{"formula": "Mg1 Pb1", "sg": "Pmma, orthorhombic", "case": "+2% uniaxial strain along [010], other dimensions held", "xc": "DFT-PBE", "calculated bandgap [eV]": 0.00}
{"formula": "Cd1 Pb3 Se3 Te1", "sg": "Cm, monoclinic", "xc": "DFT-PBEsol", "remark": "doubtful", "lowest zone-centre optic mode frequency (negative when imaginary) [cm^-1]": 22.56}
{"formula": "VPtS2Se2", "sg": "P-3m1", "xc": "PBE+D3(BJ)", "magnetic moment per atom [μB per atom]": 0.21}
{"formula": "SZO", "sg": "P4/mbm, tetragonal", "xc": "DFT (LDA)", "mean atomic volume [Å³ per atom]": 13.5, "experiment": "SrZrO3 (Pnma): volume 13.79 Å³/atom (diffraction)"}